r2SCAN+rVV10 predicts that Ga₂BN₂Sb (P3m1, no. 156) has a volume per atom of 13.9 Å3/atom. MACE-MPA-0 (machine-learned potential) gives TiAu₃Al₈ (C222, no. 21) a volume per atom of 17.9 Å3/atom. MACE-MPA-0 (machine-learned potential) gives HfZrN₂O (Cm, no. 8) a volume per atom of 12.3 Å3/atom. PBE gives InAl₂P₃ (P3m1, no. 156) a volume per atom of 22.6 Å3/atom. PET-MAD-S 1.6+D3(BJ) (machine-learned potential) gives ordered WS₁.₂₅Se₀.₇₅ (Cm, no. 8) (uniaxial [001] strain of -0.5%) a volume per atom of 18.9 Å3/atom. PBEsol gives GaB₂P₃ (Cmc2₁, no. 36) a volume per atom of 14.2 Å3/atom. PBE+U gives TlMnVF₇ (Cmcm, no. 63) a volume per atom of 14.5 Å3/atom. CHGNet 0.3.0 (machine-learned potential) gives InGaO₃ (R-3, no. 148) ((0001) in-plane biaxial strain of +0.5%) a volume per atom of 11.6 Å3/atom. When unstrained InGaO3 (P63/mmc) is measured, the volume is 11.42 Å³/atom (diffraction).